| Crystal | Space group | Case | Functional | Remark | Calculated bandgap [eV] | observed |
|---|---|---|---|---|---|---|
| TaTiCo2 | P4/mmm | 1 + 1 superlattice | WC | - | 0.0 | - |
| MgMnSe2 | No. 129 | superlattice period 2 + 2 | HISS | not the ground state | 1.8 | - |
| HfTiFe3As2 | No. 160 | superlattice period 2 + 2 | hybrid DFT (HSE06) | - | 1.6 | - |
| CrSCl | - | sheet, two layers, parallel, Cl over Cl | LDA (VWN) | - | 0.7 | - |
| Ta2Pd | No. 140 | - | DFT (PBEsol) | - | 0.0 | - |
| Zn2Hg4TeSSe4 | No. 8 | superlattice period 2 + 2 | hybrid DFT (HSE06) | - | 0.5 | - |
| Zr2Si | I4/mcm | - | BLYP | - | 0.0 | band gap = 0 eV (tetragonal, metallic, no gap) |
| Zr2Ta2Pt4SiGe3 | Pm | 1 + 1 superlattice | DFT (r2SCAN) | - | 0.0 | - |
| KScO2 | No. 194 | - | MGGAC | - | 4.6 | - |
| InGaSSe2 | - | two-dimensional (2D) nanosheet | HSE06+D3(BJ) | - | 1.4 | - |
| CaF2 | No. 225 | - | rev-vdW-DF2 | - | 7.1 | band gap = 12.1 eV |
| YAl2 | Fd-3m | - | MS1 | - | 0.0 | band gap = 0 eV (a metal, no gap) |
| Zn2Sn2Ge2P2BiAs | P1 | 1 + 1 superlattice | rSCAN | - | 0.0 | - |
| Ca2Rh2SiGeN2 | P4mm | 1 + 1 superlattice | DFT (LDA) | - | 0.0 | - |
| LiTaFeSn | F-43m | - | mBJ | - | 1.0 | - |
| TiRh4ZnCdAl | No. 123 | superlattice period 1 + 1 | LAK | - | 0.0 | - |